First-principles data

Formula & Symmetry & Case & Functional & Result & experimental value \\
\hline
barium carbonate & C2/m & - & SevenNet-0 (machine-learned potential) & average volume per atom 16 Å³/atom & BaCO3 (Pnma): volume 15.19 Å³/atom (diffraction) \\
calcium gold boride (CaAu$_{3}$B) & P4mm & - & HSE06 & DOS near E$_{F}$ (about ±0.2 eV) 0.203 states/eV per atom; Hill-averaged shear modulus G$_{H}$ 15.10 GPa; E$_{VRH}$ 43.35 GPa; elastic constant C$_{11}$ 179.9 GPa; elastic constant C$_{12}$ 59.54 GPa; elastic constant C$_{13}$ 85.71 GPa & - \\
CaMgAsO$_{4}$F & C2/c & at 12 GPa & HSE06 & computed E$_{gap}$ 6.9 eV & - \\
InGa$_{5}$Te$_{3}$Se$_{3}$ & Cm & - & HSE06+D3(BJ) & electron effective mass 0.18 m_0 & - \\